| Crystal | Space group | System | Method | Remark | Highest phonon wavenumber at q = 0 (without LO–TO splitting) [cm-1] | measured |
|---|---|---|---|---|---|---|
| rutile-type CaBr2 | - | uniaxial [110] strain of -2% | PBEsol | without LO-TO splitting | 212 | - |
| Fe7Co5Ni2 intermetallic | No. 65 | - | MEAM (force field) | without LO-TO splitting | 305 | - |
| TaP | I41md | -4.5% uniaxial strain along [100] | LDA | without LO-TO splitting | 419 | unstrained TaP (I41md): highest zone-centre phonon 411 cm⁻¹ (single crystal, Raman at room temperature) |
| Na3Hg intermetallic | No. 225 | - | r²SCAN | without LO-TO splitting | 152 | - |
| MgBrI | No. 156 | uniaxial [11-20] strain of -0.8% | PET-MAD-S 1.6+D3(BJ) (machine-learned potential) | without LO-TO splitting | 283 | - |
| ReCuPt4Ga2 | R-3m | - | PET-OMat-S (machine-learned potential) | without LO-TO splitting | 228 | - |
| BaSrPCl | P4/mmm | - | PBEsol | without LO-TO splitting | 193 | - |
| ordered Sr0.5Ca0.5HfO3 | No. 123 | - | MACE-MPA-0 (machine-learned potential) | without LO-TO splitting | 825 | - |
| magnesium sulfide (MgS) | No. 186 | - | PBE | without LO-TO splitting | 389 | MgS (Fm-3m): highest zone-centre phonon 240 cm⁻¹ (infrared spectroscopy) |
| perovskite NaSbO3 | No. 62 | - | PBEsol | doubtful; without LO-TO splitting | 787 | - |
| Sr2ScBiO6 | C2/c | - | PBEsol | without LO-TO splitting | 694 | - |
| ordered AlP0.25As0.75 | No. 156 | - | PET-OMat-S (machine-learned potential) | without LO-TO splitting | 423 | - |
| ordered Nb0.5Ta0.5W | No. 99 | - | PBEsol | without LO-TO splitting | 246 | - |
| CdAlS2F | P4/mmm | - | PET-MAD-S 1.6 (machine-learned potential) | without LO-TO splitting | 626 | - |
| WRhCo2 intermetallic | No. 123 | - | PBE | without LO-TO splitting | 241 | - |
| BaZrO2Se | P4/mmm | - | r²SCAN | without LO-TO splitting | 334 | - |
| sodium silicide (NaSi2) | No. 213 | - | PBEsol | without LO-TO splitting | 479 | - |
| Zr3HfO8 | P-4m2 | +2.25% biaxial strain in the (001) plane, other dimensions held | PBEsol | without LO-TO splitting | 624 | - |
| Li2TaAsO6 | R3 | - | MACE-MPA-0 (machine-learned potential) | without LO-TO splitting | 825 | - |
| PdMnSi | P-62m | - | PET-OMat-S (machine-learned potential) | without LO-TO splitting | 440 | - |
| ceria (CeO2) | Fm-3m | -0.5% biaxial strain in the (001) plane | PBEsol | without LO-TO splitting | 444 | unstrained CeO2 (cubic fluorite, Fm-3m): highest zone-centre phonon 462 cm⁻¹ (powder, Raman spectroscopy) |
| ZrSi4C5 | No. 160 | - | PBE | without LO-TO splitting | 887 | - |
| L12-ordered Fe3Pt | - | at p = 9 GPa | MACE-MPA-0 (machine-learned potential) | without LO-TO splitting | 235 | - |
| hcp Ag | No. 194 | (0001)-plane biaxial strain: -3%, cell clamped out of plane | EAM (force field) | without LO-TO splitting | 184 | - |
| AlB3N4 | No. 160 | at p = 1.5 GPa | PBE | without LO-TO splitting | 1208 | - |
| ordered Mg0.75Zn0.25S | No. 221 | - | PBE | without LO-TO splitting | 299 | - |
| LaTaO4 | P-4m2 | on the lattice of YTaO4 | PBE | without LO-TO splitting | 711 | unstrained LaTaO4 (P21/c): highest zone-centre phonon 832 cm⁻¹ (polycrystal, 97.5% dense, infrared reflectivity fit) |
| ScBN2 | C2/m | - | SevenNet-l3i5 (machine-learned potential) | without LO-TO splitting | 1094 | - |
| MgGeN2 | No. 156 | - | PBE+D3(BJ) | without LO-TO splitting | 809 | - |
| lanthanum yttrium aluminum oxide (LaYAl2O6) | No. 6 | - | SevenNet-l3i5 (machine-learned potential) | without LO-TO splitting | 833 | - |
| B1 SrSe | - | - | PBE | without LO-TO splitting | 130 | zone-centre TO phonon 141 cm⁻¹ |
| vanadium niobium carbide (VNbC2) | No. 123 | - | PET-MAD-S 1.6 (machine-learned potential) | without LO-TO splitting | 620 | - |